Compound & Space group & System & Theory & Result & experimental value \\
\hline
In$_4$P$_3$Bi & P-43m & - & PET-OMAD-S (machine-learned potential) & G$_{Hill}$ 23.24 GPa; VRH Young's modulus 60.94 GPa; C$_{11}$ 74.25 GPa; C$_{12}$ 43.55 GPa; C$_{44}$ 30.69 GPa; Poisson's ratio from the Hill-averaged bulk and shear moduli 0.311 & - \\
rock-salt LuS & Fm-3m & - & DFT (PBE) & volume per atom 19.4 A^3/atom & volume = 18.85 Å³/atom (diffraction) \\
Li2CaGeO4 & I-42m & +3% biaxial strain in the (001) plane & DFT (r2SCAN) & theoretical direct gap E$_g$,dir 4.979 eV & - \\
D022 TaAl$_3$ & - & - & DFT (LDA) & density of states within about 0.2 eV of the Fermi energy 0.149 states/eV per atom; average v$_F$ 3.432 10⁵ m/s & - \\